formula	symmetry	theory	volume [Å³/atom]	measured
chalcopyrite CuInTe₂	-	r2SCAN	30	volume = 29.33 Å³/atom (diffraction)
Ag₁₀AlCd	C2/m	PBEsol	17	-
Zr₂TaGe₆	C222	PBEsol	17	-
Y4Fe4InGa	C2/m	PET-OMat-S (machine-learned potential)	20	-
In₃Al₂N₃P₂	Cm	r2SCAN+rVV10	17	-
MgLaSn	P4/nmm	MACE-MPA-0 (machine-learned potential)	28	-
ceria (CeO2)	Fm-3m	r2SCAN+SOC	13	volume = 13.18 Å³/atom (298 K, diffraction)
TiAg₄	Immm	r2SCAN+D3(BJ)	17	-
Nb₄AuAlC₂	P6̄m2	PET-OMat-S (machine-learned potential)	15	-
AlGa3Te2SSe	Cm	PET-OMAD-S+D3(BJ) (machine-learned potential)	25	-
ordered Cd₀.₅Hg₀.₅Se₀.₅Te₀.₅	R3m	r2SCAN	32	-
Rh2Pt7	P-31m	r2SCAN	15	-